{"formula": "Co6WTa", "sg": "P4/mmm, tetragonal", "xc": "PBE", "formation energy [eV per atom]": -0.1}
{"formula": "HfTiS2Se2", "case": "sheet, +2% biaxial strain in its plane", "xc": "MS2", "ionization energy [eV]": 5.8}
{"formula": "Ga4ScYN6", "sg": "Cm, monoclinic", "case": "+2.4% biaxial strain in the (001) plane", "xc": "MACE-MPA-0 (machine-learned potential)", "energy relative to the unstrained cell [meV/atom]": 10.61, "mean in-plane stress, positive in tension [GPa]": 5.257}
{"formula": "Sn4Cu3Au", "sg": "C2/m, monoclinic", "xc": "MACE-MPA-0 (machine-learned potential)", "remark": "without LO-TO splitting", "highest zone-center phonon [cm⁻¹]": 191}
{"formula": "Al2Co3Hf", "sg": "P6/mmm, hexagonal", "xc": "PBE", "density of states within about 0.2 eV of the Fermi level [states/eV per atom]": 0.833, "spin polarisation near the Fermi level [%]": -35.83, "largest spin moment on one atom [μB]": 0.247}
{"formula": "NbTaLi2S6", "sg": "R3, rhombohedral", "xc": "SevenNet-0 (machine-learned potential)", "volume [Å³ per atom]": 20}
{"formula": "InGaAsBi", "sg": "Pmm2", "xc": "PBE", "volume [Å³ per atom]": 31}
{"formula": "cubic TiBaO3", "sg": "Pm-3m, cubic", "case": "+3.6% shear strain between [001] and [110]", "xc": "HSE06", "computed smallest direct gap [eV]": 3.087, "lab value": "unstrained TiBaO3 (Pm-3m): band gap = 3.41 eV (thermal gap from high-temperature equilibrium conductivity (above 600 C), conductivity minimum vs PO2)"}
{"formula": "TiZrHfGeO8", "sg": "I-4, tetragonal", "xc": "PBEsol", "formation energy [eV per atom]": -3.1}
{"formula": "MgNaBO3", "sg": "C2/c, monoclinic", "case": "-0.5% uniaxial strain along [100]", "xc": "HSE06@PBE", "computed smallest direct gap [eV]": 5.382}
{"formula": "VPbO3", "sg": "P4mm, tetragonal", "xc": "HSE06", "remark": "doubtful: the step to a band edge, which was taken from another method's bands, may not hold here", "computed band gap [eV]": 3.0}
{"formula": "TlBr", "case": "sheet", "xc": "HSE06@PBE", "computed band gap [eV]": 3.8}
{"formula": "Hf3Si3N8", "sg": "C2", "xc": "PBEsol", "formation energy [eV per atom]": -1.3}
{"formula": "rock salt ScSb", "case": "+2% uniaxial strain along [001]", "xc": "PBE", "density of states within about 0.2 eV of the Fermi level [states/eV per atom]": 0.181, "mean Fermi velocity [10⁵ m/s]": 6.901}
{"formula": "AuLiSb", "sg": "P4222, tetragonal", "xc": "PET-OMAD-S (machine-learned potential)", "highest zone-centre vibration of the computed cell [cm⁻¹]": 319.1, "energy relative to the F-43m order [meV/atom]": 102.0}
{"formula": "Al5Ag2Mn3", "sg": "P4/mmm, tetragonal", "xc": "rSCAN", "magnetic moment [μB per atom]": 0.8}
{"formula": "Ca2NH", "sg": "P-3m1, trigonal", "xc": "PBE", "mean electronic relative permittivity": 5.450}
{"formula": "VWO4", "sg": "Cmmm, orthorhombic", "case": "-2% uniaxial strain along [100]", "xc": "PBE", "density of states within about 0.4 eV of the Fermi level [states/eV per atom]": 0.525, "largest spin moment on one atom [μB]": 1.643}
{"formula": "MoW2S9", "sg": "Cmmm, orthorhombic", "xc": "PET-OMAD-S (machine-learned potential)", "bulk modulus [GPa]": 74}
{"formula": "ZrOSe", "sg": "P213, cubic", "xc": "PBE", "computed smallest direct gap [eV]": 2.581}
{"formula": "cubic PbTiO3", "sg": "Pm-3m", "case": "at 12 GPa", "xc": "PET-MAD-S 1.6+D3(BJ) (machine-learned potential)", "volume [Å³ per atom]": 11, "lab value": "PbTiO3 (P4mm) at ambient pressure: volume = 12.63 Å³/atom (diffraction)"}
{"formula": "Sc3In2N5", "sg": "Immm", "case": "at 5 GPa", "xc": "PBE", "computed smallest direct gap [eV]": 1.063}
{"formula": "Sb2Te3", "sg": "Pnma, orthorhombic", "case": "+1.2% uniaxial strain along [001]", "xc": "HSE06@PBE", "computed smallest direct gap [eV]": 0.771}
{"formula": "RuTaO4", "sg": "Pmmm, orthorhombic", "xc": "r2SCAN", "remark": "doubtful: the average over energy may be far from the value at the Fermi level itself, and can even change the other way", "density of states within about 0.4 eV of the Fermi level [states/eV per atom]": 0.530}
{"formula": "ReMoS2Te2", "sg": "Imm2, orthorhombic", "case": "+2% biaxial strain in the (010) plane, other dimensions held", "xc": "PBEsol", "energy relative to the unstrained cell [meV/atom]": 8.615, "mean in-plane stress, positive in tension [GPa]": 3.107}
{"formula": "Ga4InP4Sb", "sg": "R3m, rhombohedral", "case": "-0.5% uniaxial strain along [0001]", "xc": "r2SCAN", "energy relative to the unstrained cell [meV/atom]": 0.271, "uniaxial stress, positive in tension [GPa]": -0.718}
{"formula": "CuNaCl2", "sg": "P4/mmm, tetragonal", "xc": "LDA", "volume [Å³ per atom]": 17}
{"formula": "Al2GaB3N6", "sg": "P3m1, trigonal", "case": "+1.5% shear strain between [11-20] and [1-100]", "xc": "r2SCAN", "hole mass (harmonic mean over directions) [m_e]": 0.728, "energy relative to the unstrained cell [meV/atom]": 0.699, "shear stress [GPa]": 1.789}
{"formula": "cubic perovskite BiAlO3", "sg": "Pm-3m, cubic", "xc": "vdW-DF", "volume [Å³ per atom]": 11}
{"formula": "h-BN", "sg": "P63/mmc, hexagonal", "case": "+2% biaxial strain in the (0001) plane, other dimensions held", "xc": "GW (G0W0@PBE)", "computed smallest direct gap [eV]": 4.873, "lab value": "BN (hexagonal (h-BN), P63/mmc): smallest direct gap = 6.45 eV (film, doped, 300 K, photocurrent excitation spectroscopy)"}
{"formula": "AlFeLa2O6", "sg": "R-3, rhombohedral", "xc": "PBE", "volume [Å³ per atom]": 11}
{"formula": "WNbO5", "sg": "I4mm, tetragonal", "xc": "r2SCAN", "density of states within about 0.2 eV of the Fermi level [states/eV per atom]": 0.280}